First-principles data

Q: What does r2SCAN shifted to the HSE06 gap+SOC give for KPb2InBr6 (R3)?
A: The calculated absorption onset relative to the band gap is 0.09 eV, the photon energy at which the direct absorption coefficient reaches 10 μm⁻¹ is 3.07 eV, the α_dir(589 nm) is 0.00 per μm and the theoretical maximum power conversion efficiency of a 0.5 μm thick solar cell from direct absorption is 15.4 %.

Q: What does r2SCAN+rVV10 give for silicon diarsenide (Pnma)?
A: The formation energy is 0.0 eV per atom.
Measurements on SiAs2 (Pbam) find a formation enthalpy of -11.1 kJ/mol (298 K, direct synthesis drop calorimetry).

Task: estimate the r²SCAN result for ordered W0.5Mo0.5Ni3 (Pmm2).
Answer: volume per atom 12 A^3/atom

Q: What does r²SCAN give for MgCu4Ag (F-43m)?
A: The stiffness coefficient c11 is 170 GPa, the stiffness coefficient c12 is 93.7 GPa and the stiffness coefficient c44 is 53.2 GPa.

Task: estimate the r2SCAN+rVV10 result for ordered Zr0.5Ti0.5S3 (Pm).
Answer: Ti quadrupolar coupling magnitude 4.78 MHz and highest pure quadrupole resonance frequency of titanium 0.970 MHz

Q: What does r²SCAN give for Cs4ZnGe2O7 (P-1)?
A: The formation energy is -1.8 eV per atom.

Q: What does r²SCAN give for Nb6VCr (I4/mmm)?
A: The formation energy is 0.1 eV per atom.

Q: What does r2SCAN+rVV10 give for Rb3La3ZrTe8 (R-3m)?
A: The volume per atom is 41 A^3/atom.